First-principles data

[r2SCAN] GaSbO4 (gallium antimonate) (space group Cmmm, #65): computed least direct gap with spin-orbit coupling = 1.94 eV
[r2SCAN] double perovskite Sr2LaBiO6: computed least direct gap with spin-orbit coupling = 2.83 eV
[r2SCAN] zirconium platinum germanide ZrPtGe (space group F-43m, #216): computed least direct gap with spin-orbit coupling = 2.04 eV
[r2SCAN] Sr2Cu2TeSeF2 (space group P4mm, #99): computed least direct gap with spin-orbit coupling = 1.57 eV
[r2SCAN+rVV10] Ag2CdSiTe2Se2 (space group Fmm2): computed least direct gap with spin-orbit coupling = 0.48 eV
[r2SCAN] ZnGeTeO6 (space group P312, #149): computed least direct gap with spin-orbit coupling = 2.92 eV
[r2SCAN] scandium hafnium oxide Sc4Hf3O12 (space group P-1, #2): computed least direct gap with spin-orbit coupling = 4.85 eV
[r2SCAN] TeO2 (tellurium dioxide) (space group Fdd2, #43): computed least direct gap with spin-orbit coupling = 4.15 eV; vs observed: TeO2 (alpha-TeO2 (paratellurite), P41212): smallest direct gap 3.79 eV (powder, diffuse reflectance spectroscopy)
[r2SCAN+rVV10] InSbSe3 (space group Pnma, #62): computed least direct gap with spin-orbit coupling = 1.38 eV; vs observed: band gap 0.92 eV (optical measurement)
[r2SCAN] sodium gold oxide Na3AuO2 (space group P42/mnm, #136): computed least direct gap with spin-orbit coupling = 1.97 eV
[r2SCAN] Au7P10I (space group P-31m): computed least direct gap with spin-orbit coupling = 0.65 eV
[r2SCAN] SrTe3O8 (space group P42/m, #84): computed least direct gap with spin-orbit coupling = 3.00 eV